tetradymite-type Sb2SeTe2, P = 3 GPa / rVV10 / volume 30.2 A^3/atom [experiment: Sb2SeTe2 (R-3m) at ambient pressure: volume = 30.32 Å³/atom (302 K, diffraction)]
PtNiRh4La2B2 (space group I4/mmm, #139) / r2SCAN / mass density 10.44 g/cm3 / average nearest-neighbor distance 2.272 angstrom / unit-cell parameter a 6.070 angstrom / c-axis lattice parameter 8.329 angstrom / average nearest-neighbor distance at the 2-coordinate Pt site 2.170 angstrom